DFT results

formula & space group & system & theory & remark & result & experimental value \\
\hline
FeCoPt2 & Fm-3m & - & EAM (force field) & not the ground state & mean atomic volume 12.4 Å³/atom & - \\
Sn8AuCu & C222, orthorhombic & - & PW91 & - & mean atomic volume 25.9 Å³/atom & - \\
1T-platinum disulphide & - & - & vdW-DF-C09 & doubtful: it relaxed to a cell whose proportions differ from the given one's by over 8% & theoretical VBM–CBM gap 0.00 eV & band gap = 0.7 eV (powder, quoted from Hulliger) \\
BiZrBaNaO6 & F-43m, cubic & - & DFT-PBE & - & a-axis length 8.389 Å; calculated density 6.262 g/cm³; mean nearest-neighbour (NN) spacing 2.263 Å; shortest Ba–neighbor distance in the first coordination shell 2.966 Å; maximum first-shell Ba–neighbour separation r_max 2.966 Å & - \\
simple cubic elemental tin & - & - & optB88-vdW & - & mean atomic volume 29.4 Å³/atom & Sn (I41/amd): volume = 27.06 Å³/atom (298 K, diffraction) \\
FeNi & Pm-3m, cubic & - & rSCAN & - & average DOS within approximately ±0.2 eV of the Fermi level 1.302 states/eV per atom; average Fermi velocity 2.924 10⁵ m/s; DOS spin polarization near EF -77.18 %; largest local spin magnetic moment μ_spin 3.116 Bohr magnetons & Fe0.5Ni0.5 (alloy, Fm-3m): ordered moment = 2.6 μB (for Fe, neutron diffraction and magnetometry) \\
Ru3VZr2Si3 & Amm2, orthorhombic & - & revTPSS & - & net magnetic moment μ 0.15 Bohr magnetons per atom & - \\
HfW3O8 & Immm & - & DFT-r2SCAN & - & average DOS within approximately ±0.4 eV of the Fermi level 0.380 states/eV per atom & - \\
AlCuCoW & P4mm, tetragonal & uniaxial strain ∥ [100]: +2% & AM05 & - & average DOS within approximately ±0.2 eV of the Fermi level 0.557 states/eV per atom; average Fermi velocity 3.603 10⁵ m/s & - \\
L10 FePd & - & - & DFT-PBE & - & average DOS within approximately ±0.2 eV of the Fermi level 0.696 states/eV per atom; average Fermi velocity 4.570 10⁵ m/s; DOS spin polarization near EF -59.85 %; largest local spin magnetic moment μ_spin 2.961 Bohr magnetons & ordered moment = 3.01 μB (for Fe, extrapolated from room temperature to 0 K, by neutron diffraction) \\
AlGa3O6 & Cm, monoclinic & under 4 GPa & GFN1-xTB (tight binding) & - & mean atomic volume 10.8 Å³/atom & - \\
InScN2 & Cm, monoclinic & - & BLYP & - & electron effective mass m* 0.18 m_e & - \\